a (100)-oriented tetragonal Zr3Se surface (I-4, no. 82) (slab thickness = 11.0 Å) was studied in r2SCAN+D3(BJ), where its work function Φ equals 3.2 eV.
Within PBEsol, a (010)-oriented orthorhombic Sc2HfNiCu2Al3 surface (Amm2, no. 38) (slab thickness = 6.0 Å) is found to have a work function Φ of 3.5 eV.
tetragonal CaIrSn3 (I4mm, no. 107) was studied in r2SCAN, where its lattice parameter along the a axis equals 4.767 Å and its lattice constant c equals 11.06 Å.
The (11-20) surface of Ti (R-3m) (5.8 Å film) was studied in r2SCAN, where its work function Φ equals 3.3 eV. Experiment gives Ti (P63/mmc) a work function of 4.33 eV (clean surface in vacuum).
Within MS-B86bl, Sc incorporated on the Y sublattice in tetragonal Mg3YPd4 (P4/mmm, no. 123) (substitution level 1/4) is found to have a density of states within about 0.4 eV of the Fermi energy of 0.399 states/eV per atom.
tetragonal Tl2SeCl2Br4 (I4/m, no. 87) was studied in LDA, where its electron band mass equals 0.35 mₑ.
Within BLYP, orthorhombic CaCuIn2 (Cmcm, no. 63) is found to have a calculated energy band gap of 0.0 eV.
Ta incorporated on the Ni sublattice in CdI2-type NiO2 (substitution level 1/9) was studied in LDA+U, where its calculated largest energy gap near the Fermi level equals 0.868 eV.
Within HSE12s, a (100)-oriented tetragonal ZrTaCoSi2 surface (I-4m2, no. 119) (slab thickness = 3.8 Å) is found to have a magnetization M of 0.4 Bohr magnetons per atom.
Within LDA, Se substituting for Ga in wolframite-type GaTaO4 (P2/c) (1 in 4) is found to have a calculated largest energy gap near the Fermi level of 2.004 eV and a calculated E_gap (HOMO-LUMO) of 0.192 eV. Experimentally, undoped GaTaO4 (P2/c) has a band gap of 4.61 eV (powder, diffuse reflectance).
Within r2SCAN, a neutral Mg antisite on the Sr site (site 3 of 5) in tetragonal Sr14CaMg (P4/mmm, no. 123) (32-atom simulation cell) is found to have an average outward displacement of the defect's nearest neighbors of -0.112 Å and a displacement d_max of the most displaced host atom of 0.214 Å.
Within HSE06, Bi substituting for As (site 3 of 4) in InGa5N2As4 (Pm) (1 in 8) is found to have a calculated E_gap (HOMO-LUMO) of 0.081 eV.
Within optB88-vdW, a (110)-oriented orthorhombic Fe3Al2B2 surface (Cmmm, no. 65) (slab thickness = 14.2 Å) is found to have a magnetization M of 0.4 Bohr magnetons per atom.
Within OFR2, orthorhombic MgPt3 (Cmmm, no. 65) is found to have a density of states within about 0.4 eV of the Fermi energy of 0.665 states/eV per atom.
Within PBEsol, In incorporated on the Nb sublattice in monoclinic fergusonite LuNbO4 (substitution level 1/4) is found to have a total spin magnetic moment of the cell of 2 Bohr magnetons and a largest atomic spin magnetic moment of 0.428 Bohr magnetons.
a (001)-oriented tetragonal Sc2N surface (I41/amd, no. 141) (slab thickness = 7.1 Å) was studied in LDA (remark: doubtful: it includes the strain energy of another functional's geometry), where its surface energy equals 1.6 J m⁻².